Simulation summary

We ran N12 on InGa3As3N (Pm) (ε_[001] = +3.6%, uniaxial) and found that its lowest zone-center optical phonon frequency (negative if imaginary) is 53.80 1/cm.
When Mo2Ru3Ni (P-6m2) (applied [11-20]–[1-100] shear of +4.5%) is calculated with HISS, the calculated band gap is 0.00 eV.
We ran EAM (force field) on TiCu3 (Pmmn) (ε_[100] = -1.5%, uniaxial) and found that its E_strain is 1.724 meV atom⁻¹ and its uniaxial stress (tension positive) is -2.807 GPa.
We ran HSE12s on LaNiGe3 (Fmm2) and found that its electronic density of states near the Fermi level (within about 0.4 eV) is 0.208 states/eV per atom.
When Hf2WAl3 (R-3m) is calculated with LDA, the ΔE_f is -0.35 eV/atom.
When Hg3Zn2Te5 (I-4m2) (ε_[001] = +2.4%, uniaxial) is calculated with BEEF-vdW, the V/N is 35.1 Å³ per atom.
We ran LDA on Pb2Sn2Se2STe (Cm) (remark: doubtful: it includes the strain energy of another functional's geometry) and found that its ΔE_f is -0.42 eV/atom.
In the lab, RbIO3 (Pm-3m) shows a volume of 18.47 Å³/atom (diffraction). We ran GGA-PBEsol on RbIO3 (rubidium iodate) (R3m) and found that its V/N is 18.0 Å³ per atom.
We ran GGA-PBEsol on NiPt (P4/mmm) (using the RuPt cell parameters) (remark: without LO-TO splitting) and found that its highest phonon wavenumber at q = 0 (without LO–TO splitting) is 179 1/cm.
We ran TM on TiAl2 (Cmcm) and found that its electronic density of states near the Fermi level (within about 0.2 eV) is 0.720 states/eV per atom.
When SnGePAs (R3m) is calculated with N12, the ΔE_f is 0.12 eV/atom.
We ran GGA-PBEsol on ScZr4Sn (Cmmm) (remark: without LO-TO splitting) and found that its highest phonon wavenumber at q = 0 (without LO–TO splitting) is 218 1/cm.
We ran SevenNet-0 (machine-learned potential) on YTi2N3 (I4/mmm) (pressure: 4.5 GPa) and found that its lowest zone-center optical phonon frequency (negative if imaginary) is 156.0 1/cm.
In the lab, unstrained AgAlSe2 (chalcopyrite, I-42d) shows a band gap of 2.55 eV. We ran HSE on chalcopyrite silver aluminum selenide (ε_[001] = -1%, uniaxial) and found that its calculated smallest direct gap is 2.333 eV, its E_strain is 0.236 meV atom⁻¹ and its uniaxial stress (tension positive) is -0.295 GPa.
When CsLaIn2Br6 (R3) is calculated with HSE (remark: without LO-TO splitting), the highest phonon wavenumber at q = 0 (without LO–TO splitting) is 148 1/cm.
We ran HSE on half-Heusler ZrRuTe and found that its calculated band gap is 1.74 eV.